Simulation summary

We ran GAM on Nb2Fe3Co [P63/mmc, no. 194] (remark: doubtful) and found that its volume is 13.9 Å³ per atom. When YBiO2Se [Cmcm, no. 63] (+2.4% biaxial strain parallel to (100)) is calculated with PET-OMAD-S (machine-learned potential), the volume is 18.1 Å³ per atom. When Mg2CdZn4O7 [R3m, no. 160] is calculated with MACE-MPA-0 (machine-learned potential), the volume is 12.9 Å³ per atom. When NpB2C [R-3m] is calculated with PET-OMat-S (machine-learned potential), the volume is 10.9 Å³ per atom. When Hf3Ta4TiSi4 [Amm2, no. 38] (+1% biaxial strain parallel to (001)) is calculated with hybrid DFT (HSE06), the volume is 17.0 Å³ per atom. We ran DFT-LDA on Pb2HfNbO6 [Fm-3m, no. 225] and found that its volume is 13.3 Å³ per atom. We ran PET-OMAD-S (machine-learned potential) on Li2HfF6 [P-31m, no. 162] (pressure: 6 GPa) and found that its volume is 10.1 Å³ per atom. In the lab, Li2HfF6 (P-31m) at ambient pressure shows a volume of 11.06 Å³/atom (293 K, diffraction). When Ti3O [R32, no. 155] is calculated with DFT (r2SCAN), the volume is 13.6 Å³ per atom. Experiment gives Ti3O (P-31c) a volume of 13.72 Å³/atom (diffraction). We ran hybrid DFT (HSE06) on NaCa2GaO4 [I-42m, no. 121] and found that its volume is 15.1 Å³ per atom. When Zr2Pt6B [Fm-3m, no. 225] is calculated with SevenNet-l3i5 (machine-learned potential), the volume is 15.9 Å³ per atom. When Hf4Ru5Ga [P4/mmm, no. 123] is calculated with r²SCAN+SOC, the volume is 16.2 Å³ per atom. When TlSe-type TlS is calculated with DFT (r2SCAN), the volume is 26.7 Å³ per atom. Measurements on TlS (I4/mcm) find a volume of 25.76 Å³/atom (diffraction). We ran EAM (force field) on ZrAu3 [Pmmn] (remark: doubtful: it relaxed to a cell whose proportions differ from the given one's by over 8%) and found that its volume is 19.2 Å³ per atom. When mu-Mo6Co7 is calculated with MACE-MPA-0 (machine-learned potential), the volume is 12.6 Å³ per atom. Experimentally, it has a volume of 12.90 Å³/atom (diffraction). When Be3Hg3SeTe5 [P3m1, no. 156] (uniaxial [0001] strain of +2%) is calculated with PET-OMAD-S (machine-learned potential), the volume is 27.2 Å³ per atom. We ran CHGNet 0.3.0 (machine-learned potential) on V3Nb3Ge2Si [P-62m, no. 189] (pressure: 10 GPa) and found that its volume is 14.6 Å³ per atom.